Simulation summary

AgCoF11Hf2 (space group C2/m) by PBE+U => volume 15.1 Å³ per atom
Cu3Au-type Cu3Pd, -4.5% biaxial strain in the (001) plane by PET-MAD-S 1.6 (machine-learned potential) => energy relative to the unstrained cell 33.58 meV/atom, mean in-plane stress, positive in tension -11.11 GPa
In4NP2Sb (space group R3m) by MACE-MPA-0 (machine-learned potential) => lowest optical phonon at the zone centre (negative if imaginary) 31.10 cm⁻¹
L12 Pt3Zn, on the lattice of Pt3Ag by PET-OMAD-S (machine-learned potential) => lowest optical phonon at the zone centre (negative if imaginary) 100.2 cm⁻¹
CaP2Pd2 (space group I4/mmm), +1% biaxial strain in the (001) plane by GGA-PBEsol => lattice constant a 4.157 Å, lattice constant c 9.530 Å, density 6.351 g/cm³, mean distance to the nearest neighbour 2.477 Å, shortest distance from P to its first shell of neighbours 2.178 Å, longest distance from P to its first shell of neighbours 2.448 Å; vs experiment: unstrained CaP2Pd2 (ThCr2Si2 type, I4/mmm): a = 4.145 Å (X-ray powder diffraction)
CoGe (space group Pm-3m) by GGA-PBEsol => magnetic moment 0.37 μB per atom
Al3As2GaSb2 (space group R3m) by GGA-PBEsol => volume 25.9 Å³ per atom
PbHf2SiO8 (space group Imm2) by PET-OMat-S (machine-learned potential) (remark: without LO-TO splitting) => highest zone-center phonon 788 cm⁻¹
cubic Br6K2Os, -1% uniaxial strain along [001] by PET-OMat-S (machine-learned potential) => volume 32.5 Å³ per atom; vs experiment: unstrained Br6K2Os (Fm-3m): volume = 30.35 Å³/atom (diffraction)
TiGeN2O (space group Cc), +2.25% shear strain between [001] and [100] by WC (remark: doubtful) => electron effective mass 2.14 electron masses
SbNi2AlO6 (space group R3), +2% biaxial strain in the (0001) plane by GGA-PBE => magnetic moment 0.00 μB per atom
MgO4S (space group Cmcm) by DFT-LDA => electron effective mass 0.50 electron masses
CNb2S (space group P63/mmc), on the lattice of Zr2CS by LAK (remark: doubtful) => density of states within about 0.2 eV of the Fermi level 0.514 states/eV per atom
PdSSe (space group Pca21), +3% biaxial strain in the (010) plane by rev-vdW-DF2 (remark: doubtful) => energy relative to the unstrained cell 12.43 meV/atom
InGa5N6 (space group Cm) by SCAN (remark: doubtful: it includes the strain energy of another functional's geometry) => formation energy -0.45 eV per atom
PbZn3Se2Te2 (space group Cm), -1.2% biaxial strain in the (010) plane by HSE06@PBE => calculated band gap 1.44 eV